Calculated properties

1. C3LuN6Y [No. 146]: r²SCAN calculated minimum direct energy gap 4.065 eV
2. MgS2Se3Zn4 [No. 160]: GW (G₀W₀@r2SCAN) calculated minimum direct energy gap 2.958 eV
3. O4SnSr2 [No. 14], -0.8% uniaxial strain along [010]: PBE0 calculated minimum direct energy gap 4.828 eV [measured: unstrained O4SnSr2 (Cmce): optical gap = 4.6 eV (roughly, at an unstated temperature, by optical absorption)]
4. Ba2Na2SeTe2 [No. 12]: GGA-PBEsol calculated minimum direct energy gap 1.808 eV
5. CaP2SrZn [No. 36], -3% biaxial strain in the (001) plane: GLLB-SC calculated minimum direct energy gap 2.045 eV
6. C6H9N3S2 [No. 4], at 1.5 GPa: HSE06+D3(BJ) calculated minimum direct energy gap 2.808 eV
7. ZnAl2O4 spinel [Fd-3m]: GGA-PBEsol calculated minimum direct energy gap 3.967 eV
8. AlClO, freestanding sheet, on the lattice of VOCl: HSEsol calculated minimum direct energy gap 7.047 eV